Relaxed structures from a DFT study of C on Pb's site in PbSe (Fm-3m)

They can include metastable forms and reference structures, such as a clean host or a free molecule. Learned potentials proposed many of the starting structures, and made any amorphous part.

A periodic cell (CPb26Se27, charge +2), relaxed in r2SCAN+rVV10:
54
Lattice="9.2109 0 -9.2109 0 9.2109 -9.2109 9.2109 9.2109 0" pbc="T T T"
C 10.026 10.047 -17.612
Se 9.309 9.338 -16.032
Se 12.251 12.284 -15.394
Se 15.324 15.341 -15.417
Pb 15.353 12.306 -15.319
Pb 12.348 15.333 -15.295
Se 9.162 6.107 -12.377
Se 6.067 9.21 -12.355
Pb 6.177 6.132 -12.252
Pb 9.208 9.159 -12.264
Se 12.222 9.204 -12.288
Se 9.154 12.249 -12.306
Se 15.3 12.248 -12.337
Pb 6.157 12.295 -12.273
Pb 12.322 12.309 -12.292
Se 12.218 15.342 -12.319
Pb 12.326 6.153 -12.237
Pb 9.253 15.384 -12.195
Se 9.037 8.979 -9.385
Se 6.051 6.107 -9.265
Se 6.121 12.249 -9.269
Se 9.168 15.208 -9.258
Se 9.261 2.354 -9.167
Pb 12.406 3.202 -9.211
Pb 9.211 6.101 -9.216
Se 12.19 6.159 -9.243
Pb 6.165 9.158 -9.216
Pb 12.385 9.199 -9.211
Se 15.243 9.202 -9.231
Pb 15.263 12.243 -9.18
Se 12.276 12.325 -9.227
Pb 9.213 12.353 -9.216
Pb 12.271 15.285 -9.156
Pb 6.237 15.382 -9.178
Se 2.39 9.336 -9.122
Se 6.132 3.053 -6.2
Se 3.036 6.138 -6.18
Se 9.186 6.162 -6.238
Se 6.141 9.207 -6.206
Se 9.196 12.329 -6.152
Pb 9.278 15.282 -6.163
Pb 3.149 3.119 -6.07
Pb 6.194 6.157 -6.106
Se 12.296 9.229 -6.135
Pb 15.304 9.225 -6.142
Pb 9.225 3.201 -6.024
Pb 3.221 9.187 -6
Pb 9.219 9.202 -6.041
Se 9.196 9.199 -3.181
Pb 9.253 12.238 -3.174
Se 3.017 3.049 -3.091
Se 6.085 6.136 -3.13
Pb 12.284 9.226 -3.13
Pb 6.257 9.205 -2.969

A periodic cell (CPb26Se27, charge +1, atomic moments summing to 0.5 μB), relaxed in r2SCAN+rVV10 with forces of up to 0.16 eV/Å left:
54
Lattice="9.2109 0 -9.2109 0 9.2109 -9.2109 9.2109 9.2109 0" pbc="T T T"
Pb 12.366 12.364 -18.385
C 9.937 9.943 -17.7
Se 9.289 9.313 -16.016
Se 12.255 12.291 -15.383
Se 15.316 15.347 -15.415
Pb 15.382 12.317 -15.306
Pb 9.258 12.365 -15.275
Pb 12.355 15.348 -15.289
Se 9.16 6.1 -12.384
Se 6.055 9.205 -12.373
Pb 9.247 9.196 -12.299
Se 12.213 9.206 -12.302
Se 9.159 12.242 -12.318
Se 15.299 12.248 -12.337
Pb 6.176 12.287 -12.256
Pb 12.338 12.318 -12.263
Se 12.222 15.345 -12.321
Pb 6.203 6.143 -12.233
Pb 12.323 6.152 -12.22
Pb 9.267 15.391 -12.197
Se 9.003 9.009 -9.421
Se 6.041 6.096 -9.269
Se 6.108 12.24 -9.27
Se 9.151 15.203 -9.276
Se 9.244 2.357 -9.182
Pb 9.227 6.123 -9.202
Se 12.187 6.147 -9.247
Pb 6.127 9.199 -9.181
Pb 12.35 9.208 -9.186
Se 15.195 9.195 -9.23
Pb 15.339 12.225 -9.165
Se 12.277 12.325 -9.238
Pb 9.238 12.352 -9.192
Pb 6.234 15.388 -9.164
Pb 3.045 6.128 -9.143
Se 2.407 9.311 -9.138
Pb 6.165 0.026 -6.152
Se 6.117 3.054 -6.194
Pb 0.075 6.123 -6.176
Se 3.037 6.137 -6.178
Se 9.182 6.149 -6.239
Se 6.125 9.207 -6.211
Se 9.194 12.323 -6.152
Pb 3.149 3.108 -6.074
Pb 6.212 6.154 -6.109
Pb 9.243 9.209 -6.075
Se 12.293 9.221 -6.135
Pb 3.192 9.221 -6.03
Se 9.196 9.197 -3.227
Pb 3.071 0.027 -3.059
Se 3.02 3.052 -3.102
Se 6.084 6.133 -3.133
Pb 9.267 12.222 -3.096
Pb 6.275 9.216 -2.95

A periodic cell (CPb26Se27), relaxed in r2SCAN+rVV10:
54
Lattice="9.2109 0 -9.2109 0 9.2109 -9.2109 9.2109 9.2109 0" pbc="T T T"
Pb 9.183 12.172 -15.42
Se 12.359 12.259 -15.321
Se 15.451 15.345 -15.325
Se 9.266 9.188 -15.173
Pb 12.246 12.299 -12.358
Se 6.203 9.242 -12.264
Pb 9.193 9.215 -12.308
Se 9.263 12.343 -12.264
Se 15.409 12.323 -12.268
Pb 15.317 15.378 -12.35
Se 9.28 6.154 -12.18
Se 12.359 9.213 -12.22
Se 12.347 15.344 -12.226
C 18.006 9.668 -9.682
Pb 6.142 9.218 -9.268
Pb 12.34 9.171 -9.275
Se 16.023 9.319 -9.27
Pb 9.182 12.308 -9.269
Pb 15.293 12.331 -9.288
Pb 12.242 15.354 -9.256
Se 9.226 2.381 -9.241
Pb 9.226 6.106 -9.219
Se 12.418 6.093 -9.172
Se 6.275 6.158 -9.179
Se 3.281 9.193 -9.198
Se 12.361 12.245 -9.177
Se 6.196 12.349 -9.201
Se 9.313 15.184 -9.146
Se 9.464 8.994 -8.993
Pb 2.979 9.185 -6.268
Pb 15.391 9.217 -6.259
Pb 6.136 6.14 -6.204
Pb 12.248 6.142 -6.207
Pb 12.271 12.246 -6.195
Pb 6.107 12.297 -6.218
Pb 9.206 15.35 -6.209
Se 6.231 3.063 -6.132
Se 3.16 6.125 -6.096
Se 6.243 9.213 -6.106
Pb 9.184 9.164 -6.108
Se 9.291 12.242 -6.101
Se 9.291 6.087 -6.041
Se 12.427 9.209 -6.043
Pb 6.068 9.23 -3.179
Pb 9.176 12.325 -3.163
Pb 6.102 3.081 -3.148
Pb 3.038 6.141 -3.112
Pb 12.201 9.216 -3.074
Se 3.124 3.06 -3.025
Se 6.214 6.153 -3.035
Pb 9.172 6.166 -3.029
Se 9.198 9.319 -2.459
Pb 3.035 2.976 -0.072
Pb 6.211 6.176 -0.074

A periodic cell (CPb63Se64), relaxed in r2SCAN+rVV10:
128
Lattice="-12.2813 0 12.2813 0 12.2813 12.2813 -12.2813 12.2813 0" pbc="T T T"
Se -3.109 3.043 3.02
Pb -0.066 2.954 2.977
Se -6.181 6.114 3.036
Pb -3.113 6.131 3.029
Se -9.252 9.182 3.042
Pb -6.191 9.188 3.036
Pb -9.299 12.257 2.994
Se -12.31 12.252 3.108
Pb -12.339 12.27 6.034
Se -6.187 3.049 6.1
Pb -3.128 3.059 6.08
Se -9.254 6.114 6.11
Pb -6.202 6.131 6.09
Se -3.114 6.125 6.104
Se -12.325 9.177 6.112
Pb -9.261 9.188 6.102
Se -6.18 9.188 6.114
Pb -3.114 9.197 6.092
Se -15.392 12.267 6.064
Se -9.238 12.256 6.113
Pb -6.22 12.262 6.073
Se -12.332 15.327 6.069
Pb -9.281 15.339 6.08
Pb -15.432 12.277 9.141
Pb -6.219 15.357 9.148
Se -9.267 3.04 9.183
Pb -6.21 3.06 9.163
Se -12.329 6.127 9.197
Pb -9.262 6.131 9.179
Se -6.187 6.124 9.174
Pb -3.127 6.144 9.164
Se -15.397 9.207 9.177
Pb -12.338 9.213 9.163
Se -9.255 9.188 9.184
Pb -6.202 9.198 9.183
Se -3.111 9.201 9.182
Se -18.506 12.266 9.179
Pb -9.286 12.267 9.158
Se -6.193 12.268 9.199
Se -15.399 15.335 9.172
Se -9.275 15.331 9.172
Pb -12.348 15.354 9.153
Se -12.331 18.443 9.183
Pb -9.28 18.423 9.167
Pb -0.068 9.248 9.277
Se -12.33 12.261 9.258
Se -12.429 2.49 12.14
Se -2.532 12.371 12.143
Pb -9.316 2.956 12.225
Se -15.375 6.126 12.243
Pb -12.356 6.139 12.218
Se -9.253 6.103 12.25
Pb -6.211 6.144 12.24
Pb -15.413 9.213 12.237
Pb -9.232 9.167 12.25
Se -6.166 9.192 12.249
Pb -3.016 9.25 12.226
Pb -18.541 12.272 12.233
Se -15.315 12.26 12.242
Pb -12.346 12.274 12.228
Pb -6.205 12.289 12.215
Se -12.33 15.247 12.244
Se -18.504 15.331 12.238
Pb -9.282 15.345 12.235
Se -6.191 15.315 12.242
Pb -15.421 15.357 12.226
Se -15.393 18.445 12.243
Pb -6.218 18.431 12.24
Pb -12.341 18.471 12.234
Pb -9.296 21.512 12.249
Se -12.31 9.063 12.261
Se -18.461 9.174 12.253
Se -9.129 12.25 12.262
Se -21.464 12.251 12.267
Se -9.243 18.398 12.251
Se -12.311 21.394 12.265
Se -12.322 6.099 15.32
Pb -9.274 6.112 15.3
Se -15.39 9.19 15.319
Pb -12.326 9.166 15.344
Se -9.245 9.178 15.329
Pb -6.183 9.201 15.302
Se -18.459 12.257 15.333
Pb -15.416 12.267 15.286
Pb -9.237 12.252 15.336
Se -6.164 12.259 15.321
Pb -3.02 12.282 15.254
Se -21.543 15.319 15.308
Pb -18.493 15.338 15.292
Se -15.4 15.331 15.296
Pb -12.338 15.344 15.291
Se -9.254 15.325 15.319
Pb -6.203 15.323 15.308
Se -18.466 18.4 15.315
Pb -15.407 18.422 15.295
Se -12.321 18.398 15.33
Pb -9.261 18.402 15.314
Se -15.381 21.479 15.313
Pb -12.326 21.509 15.281
Se -12.308 12.25 15.444
Pb -12.333 6.141 18.364
Se -12.326 9.187 18.411
Pb -9.274 9.201 18.393
Se -15.376 12.268 18.379
Pb -12.359 12.287 18.369
Se -9.248 12.255 18.411
Pb -6.216 12.26 18.358
Se -18.472 15.33 18.379
Se -12.329 15.315 18.38
Pb -9.264 15.322 18.369
Pb -15.425 15.357 18.352
Se -21.537 18.399 18.389
Pb -18.491 18.418 18.366
Se -15.396 18.409 18.382
Pb -12.332 18.431 18.356
Se -18.465 21.47 18.392
Pb -15.408 21.493 18.363
Pb -15.464 12.298 21.389
Se -15.417 15.357 21.433
Pb -12.361 15.399 21.387
Pb -15.425 18.431 21.43
Se -18.47 18.407 21.456
Se -21.545 21.48 21.475
Pb -18.494 21.492 21.451
Pb -9.319 12.282 21.554
Se -12.426 12.371 22.033
C -12.785 12.731 24.065
Pb -15.466 15.399 24.49

A periodic cell (CPb63Se64, charge +2), relaxed in r2SCAN+rVV10:
128
Lattice="-12.2813 0 12.2813 0 12.2813 12.2813 -12.2813 12.2813 0" pbc="T T T"
Se -12.162 12.379 2.404
Pb -6.131 3.081 3.108
Se -3.056 3.062 3.083
Pb -9.172 6.12 3.108
Se -6.127 6.13 3.085
Pb -3.068 6.152 3.091
Se -9.194 9.199 3.085
Pb -6.098 9.187 3.093
Pb -9.067 12.245 3.214
Pb -12.289 15.471 3.212
Pb -9.172 3.081 6.149
Se -12.261 9.2 6.14
Se -15.341 12.277 6.14
Se -6.129 3.062 6.152
Se -9.196 6.13 6.153
Pb -6.106 6.145 6.175
Se -3.054 6.132 6.151
Pb -12.272 6.153 6.178
Pb -15.33 9.201 6.154
Pb -9.187 9.187 6.182
Se -6.126 9.201 6.154
Pb -3.053 9.197 6.177
Pb -18.378 12.261 6.183
Pb -12.264 12.267 6.246
Se -9.2 12.272 6.156
Pb -6.081 12.265 6.2
Pb -15.353 15.347 6.179
Se -12.27 15.342 6.159
Pb -12.27 18.455 6.196
Se -12.274 12.269 9.09
Se -9.197 3.061 9.223
Pb -15.335 6.124 9.227
Se -12.266 6.116 9.225
Se -6.13 6.132 9.226
Pb -9.19 6.152 9.212
Pb -18.408 9.201 9.231
Se -15.343 9.196 9.219
Pb -12.271 9.165 9.187
Se -9.198 9.208 9.23
Pb -6.104 9.198 9.228
Se -3.054 9.203 9.226
Se -18.422 12.277 9.221
Pb -15.371 12.261 9.191
Pb -9.159 12.274 9.242
Se -6.125 12.274 9.219
Pb -18.383 15.348 9.209
Se -15.335 15.34 9.228
Se -9.198 15.34 9.24
Pb -12.261 15.376 9.237
Pb -15.339 18.428 9.223
Se -12.268 18.411 9.219
Pb -3.008 12.274 9.273
Pb -12.257 21.523 9.271
Se -15.338 6.117 12.297
Se -9.203 6.134 12.291
Pb -18.384 6.154 12.29
Pb -12.268 6.226 12.294
Se -12.275 9.069 12.287
Se -18.421 9.202 12.299
Pb -15.374 9.165 12.291
Pb -9.157 9.211 12.303
Se -6.128 9.194 12.296
Pb -18.317 12.268 12.297
Se -15.472 12.268 12.288
Pb -12.244 12.296 12.317
Se -9.284 12.276 12.303
Pb -6.045 12.253 12.284
Se -3.123 12.269 12.299
Se -18.403 15.342 12.293
Se -12.259 15.254 12.302
Pb -9.207 15.333 12.288
Se -6.098 15.339 12.297
Pb -3.16 15.273 12.323
Pb -15.324 15.376 12.301
Pb -21.35 15.471 12.272
Se -15.343 18.411 12.294
Se -9.202 18.442 12.297
Pb -18.367 18.455 12.291
Pb -12.281 18.487 12.28
Se -12.266 21.404 12.295
Pb -9.258 21.376 12.327
Pb -15.29 21.523 12.304
Se -12.157 2.388 12.406
Se -22.158 12.379 12.4
C -23.713 13.107 13.13
Se -12.259 12.277 15.277
Pb -3.159 12.297 15.304
Pb -12.233 21.375 15.303
Se -12.271 6.134 15.36
Se -15.332 9.207 15.364
Pb -12.258 9.211 15.404
Se -9.201 9.219 15.361
Se -18.406 12.271 15.361
Pb -15.32 12.274 15.403
Pb -9.195 12.259 15.367
Se -6.095 12.276 15.366
Se -21.48 15.347 15.364
Se -15.32 15.34 15.364
Pb -12.273 15.332 15.353
Se -9.204 15.333 15.357
Pb -18.399 15.36 15.387
Pb -21.456 18.417 15.387
Se -18.41 18.412 15.367
Pb -15.345 18.424 15.376
Se -12.264 18.44 15.359
Pb -18.388 21.469 15.377
Se -15.33 21.492 15.358
Se -12.266 9.194 18.434
Se -15.343 12.274 18.437
Se -18.411 15.344 18.433
Pb -21.455 15.36 18.443
Se -21.476 18.412 18.433
Se -15.335 18.413 18.433
Se -18.408 21.481 18.435
Pb -12.278 12.252 18.515
Se -9.197 12.276 18.466
Se -12.264 15.34 18.462
Pb -15.349 15.351 18.451
Pb -18.388 18.424 18.454
Pb -21.466 21.47 18.454
Se -12.262 12.268 21.438
Pb -9.258 12.296 21.402
Pb -12.238 15.272 21.401
Se -15.33 15.333 21.513
Pb -18.391 15.351 21.494
Pb -21.467 18.424 21.498
Se -18.41 18.413 21.508
Se -21.486 21.49 21.512

A periodic cell (CPb63Se64, charge +1, atomic moments summing to 0.5 μB), relaxed in r2SCAN+rVV10:
128
Lattice="-12.2813 0 12.2813 0 12.2813 12.2813 -12.2813 12.2813 0" pbc="T T T"
Se -12.137 12.402 2.472
Pb -6.098 3.088 3.118
Se -3.034 3.067 3.098
Se -6.109 6.144 3.103
Pb -9.162 6.15 3.121
Se -9.184 9.217 3.101
Pb -9.169 3.087 6.185
Se -6.115 3.075 6.173
Se -9.183 6.144 6.174
Se -3.042 6.137 6.17
Pb -12.252 6.167 6.198
Pb -6.098 6.154 6.188
Pb -15.314 9.219 6.17
Se -12.254 9.214 6.153
Pb -9.187 9.208 6.191
Se -6.119 9.213 6.169
Pb -3.045 9.206 6.183
Pb -18.364 12.278 6.204
Se -15.33 12.281 6.155
Pb -12.239 12.298 6.241
Se -9.202 12.284 6.185
Pb -6.078 12.279 6.21
Pb -15.33 15.348 6.189
Se -12.255 15.343 6.184
Pb -12.251 18.456 6.207
Se -12.266 12.274 9.111
Se -9.187 3.068 9.249
Se -12.254 6.125 9.242
Se -6.115 6.138 9.246
Pb -9.186 6.157 9.239
Se -15.331 9.205 9.237
Pb -12.258 9.176 9.204
Se -9.19 9.215 9.247
Pb -6.104 9.209 9.242
Se -3.045 9.21 9.242
Se -18.417 12.282 9.237
Pb -15.358 12.274 9.208
Se -6.123 12.282 9.229
Pb -18.378 15.348 9.237
Se -15.323 15.347 9.244
Pb -15.323 18.427 9.243
Se -12.257 18.419 9.23
Pb -15.31 6.135 9.257
Pb -18.398 9.221 9.255
Pb -9.155 12.286 9.262
Pb -3.007 12.282 9.277
Pb -12.247 15.378 9.255
Se -9.186 15.351 9.259
Pb -12.251 21.524 9.278
Se -15.324 6.127 12.314
Pb -18.366 6.167 12.316
Pb -12.237 6.225 12.328
Se -9.197 6.156 12.316
Se -12.264 9.089 12.301
Se -18.413 9.213 12.314
Pb -15.362 9.176 12.31
Pb -9.157 9.227 12.321
Se -6.115 9.201 12.313
Pb -18.323 12.298 12.327
Se -15.455 12.272 12.296
Pb -12.228 12.307 12.337
Se -9.271 12.289 12.32
Pb -6.042 12.274 12.308
Se -3.118 12.272 12.305
Se -18.38 15.343 12.314
Se -12.244 15.268 12.321
Se -6.071 15.35 12.314
Pb -3.074 15.264 12.331
Pb -15.31 15.377 12.318
Pb -9.18 15.358 12.32
Pb -21.368 15.451 12.327
Se -15.334 18.422 12.311
Pb -18.359 18.457 12.319
Pb -12.258 18.492 12.304
Se -9.188 18.469 12.316
Se -12.26 21.411 12.305
Pb -15.287 21.524 12.316
Pb -9.272 21.462 12.337
Se -12.135 2.455 12.429
Se -22.089 12.402 12.425
C -23.804 13.017 13.039
Se -12.243 12.29 15.293
Pb -3.066 12.3 15.297
Pb -12.227 21.463 15.293
Pb -15.327 6.155 15.381
Se -12.249 6.157 15.369
Pb -18.375 9.207 15.381
Se -15.319 9.214 15.38
Pb -12.244 9.228 15.409
Se -9.183 9.23 15.382
Se -18.379 12.285 15.367
Pb -15.303 12.285 15.411
Pb -9.169 12.286 15.395
Se -6.067 12.285 15.379
Se -15.305 15.35 15.382
Se -21.453 15.368 15.394
Pb -18.372 15.374 15.405
Pb -12.243 15.357 15.385
Se -9.181 15.352 15.383
Pb -21.437 18.441 15.409
Se -18.391 18.426 15.385
Pb -15.32 18.438 15.392
Se -12.249 18.47 15.376
Pb -18.372 21.492 15.395
Se -15.318 21.498 15.372
Pb -21.368 12.295 15.479
Pb -24.519 15.449 15.478
Se -15.338 12.279 18.45
Se -12.255 9.2 18.452
Pb -12.26 12.273 18.524
Se -9.192 12.285 18.494
Se -12.255 15.348 18.493
Pb -21.445 15.372 18.475
Se -18.397 15.355 18.454
Pb -15.325 15.359 18.469
Se -21.465 18.424 18.454
Pb -18.377 18.438 18.472
Se -15.323 18.422 18.454
Pb -21.456 21.492 18.475
Se -18.396 21.493 18.454
Se -12.262 12.27 21.45
Pb -9.269 12.301 21.497
Se -15.322 15.342 21.526
Pb -12.234 15.265 21.491
Pb -18.379 15.36 21.525
Pb -21.456 18.437 21.526
Se -18.394 18.424 21.527
Se -21.478 21.496 21.529

A periodic cell (CPb26Se27), relaxed in r2SCAN+rVV10 with forces of up to 0.17 eV/Å left:
54
Lattice="9.2109 0 -9.2109 0 9.2109 -9.2109 9.2109 9.2109 0" pbc="T T T"
Pb 6.191 9.212 -15.395
Pb 12.199 9.179 -15.396
Pb 9.214 12.213 -15.378
Se 12.276 12.274 -15.382
Pb 12.322 15.318 -15.385
Se 15.37 15.359 -15.373
Se 9.22 9.219 -15.248
Se 12.382 9.187 -12.39
Pb 12.38 18.391 -12.383
Se 9.242 6.101 -12.344
Se 6.198 9.203 -12.291
Pb 9.245 9.173 -12.319
Pb 6.176 12.26 -12.266
Se 9.234 12.255 -12.268
Pb 12.33 12.252 -12.322
Se 15.379 12.272 -12.285
Pb 9.257 15.26 -12.317
Se 12.318 15.326 -12.327
Pb 15.39 15.321 -12.31
Pb 15.397 9.184 -12.193
C 9.766 18.018 -9.773
Se 2.59 9.105 -9.383
Se 12.35 6.09 -9.253
Pb 12.317 15.26 -9.255
Se 9.338 16.096 -9.34
Se 9.205 3.177 -9.204
Pb 9.223 6.052 -9.216
Se 6.151 6.164 -9.221
Pb 15.392 6.211 -9.237
Pb 6.081 9.198 -9.169
Pb 12.32 9.168 -9.24
Se 15.248 9.222 -9.222
Pb 15.383 12.228 -9.204
Se 6.118 12.312 -9.226
Pb 9.182 12.256 -9.181
Se 12.269 12.253 -9.237
Se 9.057 9.377 -9.06
Se 6.152 3.078 -6.157
Se 3.079 6.133 -6.179
Pb 0.035 6.196 -6.161
Se 9.22 6.167 -6.153
Se 6.157 9.206 -6.16
Se 12.286 9.203 -6.204
Pb 6.164 12.255 -6.156
Pb 12.277 12.257 -6.173
Pb 6.153 6.144 -6.144
Pb 9.176 9.188 -6.066
Se 9.218 12.314 -6.117
Se 3.09 3.055 -3.094
Pb 3.115 6.09 -3.11
Se 6.166 6.135 -3.08
Pb 0.04 2.987 -2.975
Se 9.373 9.112 -2.61
Pb 2.979 2.99 -0.032

A periodic cell (CPb26Se27, charge +1, atomic moments summing to 0.5 μB), relaxed in r2SCAN+rVV10 with forces of up to 0.21 eV/Å left:
54
Lattice="9.2109 0 -9.2109 0 9.2109 -9.2109 9.2109 9.2109 0" pbc="T T T"
Pb 15.395 15.387 -18.403
Pb 9.21 6.178 -15.352
Se 12.266 12.266 -15.37
Se 15.332 15.322 -15.377
Pb 15.39 18.403 -15.396
Se 9.205 9.188 -15.257
Pb 12.214 9.219 -15.331
Pb 9.233 12.21 -15.328
Pb 9.214 3.168 -12.359
Pb 9.201 9.207 -12.356
Se 12.35 9.22 -12.37
Pb 6.167 6.141 -12.258
Se 9.197 6.171 -12.289
Se 6.175 9.197 -12.305
Se 9.222 12.346 -12.344
Pb 12.316 12.332 -12.314
Se 15.347 12.26 -12.304
Se 12.258 15.352 -12.305
Pb 15.312 9.214 -12.226
Pb 9.233 15.34 -12.178
Se 2.473 9.339 -9.355
Se 9.293 2.388 -9.313
Pb 12.361 3.167 -9.208
Se 6.098 6.09 -9.23
Pb 9.182 6.151 -9.153
Se 12.235 6.168 -9.237
Pb 6.111 9.192 -9.191
Pb 12.349 9.201 -9.208
Se 15.238 9.19 -9.231
Se 6.139 12.246 -9.23
Pb 15.333 12.21 -9.233
Se 12.318 12.34 -9.248
Pb 9.199 12.354 -9.195
Se 9.191 15.219 -9.22
Pb 12.218 15.341 -9.211
Se 9.022 9.035 -9.033
Se 6.123 3.04 -6.162
Se 3.044 6.116 -6.161
Se 9.195 6.093 -6.153
Pb 12.281 6.142 -6.155
Se 6.136 9.197 -6.162
Se 12.27 9.2 -6.19
Se 9.2 12.246 -6.158
Pb 3.1 3.088 -6.134
Pb 6.162 6.149 -6.141
Pb 9.18 9.192 -6.116
Pb 6.142 12.264 -6.146
Pb 12.381 9.212 -3.18
Se 3.077 3.078 -3.104
Pb 6.14 3.087 -3.099
Pb 3.108 6.124 -3.086
Se 6.121 6.114 -3.086
Se 9.335 9.336 -2.489
C 0.889 0.868 -0.906

A periodic cell (CPb63Se64, charge +1, atomic moments summing to 0.5 μB), relaxed in r2SCAN+rVV10:
128
Lattice="-12.2813 0 12.2813 0 12.2813 12.2813 -12.2813 12.2813 0" pbc="T T T"
Pb -6.127 3.08 3.095
Se -3.067 3.062 3.093
Se -6.146 6.143 3.093
Pb -3.062 6.137 3.089
Pb -9.209 6.16 3.102
Pb -12.292 9.247 3.069
Se -9.227 9.22 3.098
Pb -6.154 9.228 3.089
Pb -15.339 12.282 3.08
Pb -9.324 12.301 3.137
Pb -12.267 15.264 3.119
Se -12.31 12.272 3.167
Pb -12.289 6.181 6.127
Pb -18.391 12.282 6.134
Pb -12.301 12.278 6.086
Se -9.215 12.283 6.125
Se -12.279 15.347 6.109
Pb -9.191 3.093 6.151
Se -6.138 3.074 6.159
Pb -3.072 3.081 6.154
Se -9.213 6.143 6.166
Se -3.071 6.141 6.17
Pb -6.128 6.158 6.153
Pb -15.358 9.211 6.169
Se -12.284 9.208 6.161
Pb -9.207 9.215 6.159
Se -6.141 9.214 6.166
Pb -3.064 9.225 6.182
Se -15.359 12.282 6.18
Pb -12.275 3.174 9.131
Se -9.199 3.081 9.221
Pb -6.126 3.095 9.214
Se -6.144 6.148 9.236
Pb -15.367 6.156 9.247
Se -12.282 6.163 9.25
Pb -9.192 6.16 9.219
Pb -3.079 6.162 9.235
Pb -18.413 9.207 9.245
Se -15.352 9.218 9.246
Pb -12.283 9.234 9.211
Se -9.212 9.232 9.241
Pb -6.129 9.215 9.234
Pb -21.406 12.298 9.151
Se -18.411 12.287 9.24
Pb -15.349 12.289 9.224
Se -6.1 12.289 9.234
Se -15.333 15.359 9.234
Pb -12.285 15.363 9.229
Se -9.21 15.352 9.231
Se -12.282 18.471 9.246
Se -3.067 9.221 9.259
Se -12.274 12.29 9.324
Pb -9.231 12.288 9.253
Pb -12.265 21.472 9.333
Pb -3.11 12.304 9.351
C -11.537 0.761 11.567
Se -12.144 2.495 12.174
Se -22.118 12.41 12.192
Se -15.353 6.13 12.309
Pb -18.39 6.174 12.312
Pb -12.26 6.222 12.285
Se -9.227 6.156 12.305
Se -12.285 9.101 12.311
Se -18.425 9.224 12.305
Pb -15.386 9.175 12.319
Pb -9.184 9.227 12.311
Se -6.132 9.212 12.309
Pb -18.338 12.303 12.294
Se -15.47 12.287 12.313
Pb -12.252 12.31 12.275
Se -9.293 12.289 12.3
Pb -6.06 12.28 12.322
Se -3.134 12.276 12.332
Se -18.394 15.343 12.299
Se -12.26 15.271 12.287
Pb -3.09 15.263 12.292
Pb -15.337 15.38 12.307
Pb -9.207 15.36 12.309
Se -6.082 15.354 12.296
Pb -21.388 15.452 12.299
Se -15.37 18.425 12.309
Pb -18.383 18.461 12.312
Pb -12.29 18.502 12.316
Se -9.216 18.477 12.307
Se -12.289 21.434 12.32
Pb -15.324 21.528 12.319
Pb -9.3 21.473 12.295
Se -12.284 6.125 15.379
Se -15.364 9.207 15.389
Pb -12.296 9.177 15.413
Se -9.216 9.215 15.381
Se -18.45 12.282 15.367
Pb -15.404 12.274 15.428
Pb -9.194 12.286 15.378
Se -6.152 12.283 15.381
Se -21.494 15.349 15.365
Pb -18.413 15.345 15.382
Se -15.347 15.35 15.371
Pb -12.284 15.384 15.359
Se -9.211 15.352 15.354
Pb -21.505 18.433 15.39
Se -18.432 18.42 15.375
Pb -15.36 18.431 15.386
Se -12.289 18.425 15.395
Pb -18.42 21.492 15.385
Se -15.359 21.493 15.384
Se -12.304 12.274 15.499
Pb -12.288 6.172 18.416
Pb -18.406 12.283 18.427
Pb -12.273 12.3 18.364
Se -9.22 12.284 18.438
Pb -15.363 15.347 18.438
Se -12.279 15.344 18.419
Pb -21.483 15.365 18.441
Se -18.42 15.357 18.438
Se -21.493 18.423 18.448
Pb -18.414 18.436 18.438
Pb -21.501 21.486 18.444
Se -12.281 9.217 18.457
Se -15.35 12.284 18.473
Se -15.354 18.422 18.455
Se -18.425 21.495 18.45
Pb -18.419 15.37 21.502
Se -15.341 15.354 21.518
Pb -21.48 18.433 21.508
Se -18.426 18.429 21.516
Se -21.496 21.505 21.526
Se -12.161 12.414 22.144

A periodic cell (CPb26Se27, charge +2), relaxed in HSE06:
54
Lattice="9.2109 0 -9.2109 0 9.2109 -9.2109 9.2109 9.2109 0" pbc="T T T"
C 10.033 10.048 -17.606
Se 9.321 9.353 -16.035
Se 12.252 12.29 -15.389
Se 15.321 15.34 -15.421
Pb 15.347 12.311 -15.31
Pb 12.349 15.327 -15.293
Pb 9.227 12.417 -15.228
Se 9.156 6.106 -12.378
Se 6.064 9.21 -12.361
Pb 6.178 6.123 -12.253
Se 12.221 9.199 -12.296
Se 15.304 12.245 -12.335
Pb 6.161 12.3 -12.269
Se 9.153 12.261 -12.31
Pb 12.333 12.313 -12.296
Se 12.216 15.34 -12.318
Pb 12.329 6.152 -12.235
Pb 9.202 9.152 -12.228
Pb 9.258 15.382 -12.195
Se 9.053 8.995 -9.37
Se 6.049 6.106 -9.27
Se 6.117 12.261 -9.273
Se 9.168 15.168 -9.26
Pb 12.413 3.205 -9.206
Pb 9.21 6.138 -9.217
Se 12.186 6.15 -9.248
Pb 6.2 9.152 -9.227
Pb 12.384 9.189 -9.224
Se 15.198 9.201 -9.233
Pb 15.248 12.242 -9.169
Se 12.274 12.327 -9.233
Pb 9.21 12.361 -9.22
Pb 6.236 15.379 -9.174
Se 9.277 2.345 -9.149
Se 2.39 9.35 -9.108
Pb 12.278 15.269 -9.149
Se 6.128 3.055 -6.197
Se 3.04 6.135 -6.178
Se 9.18 6.153 -6.24
Se 6.133 9.202 -6.205
Se 9.193 12.328 -6.154
Pb 9.285 15.265 -6.156
Pb 3.154 3.125 -6.066
Pb 6.197 6.155 -6.101
Se 12.29 9.233 -6.139
Pb 15.283 9.231 -6.142
Pb 3.22 9.19 -6.001
Pb 9.206 9.189 -6.041
Se 9.194 9.201 -3.228
Pb 9.265 12.239 -3.187
Se 3.019 3.053 -3.09
Se 6.09 6.141 -3.126
Pb 12.288 9.232 -3.149
Pb 6.254 9.208 -2.971
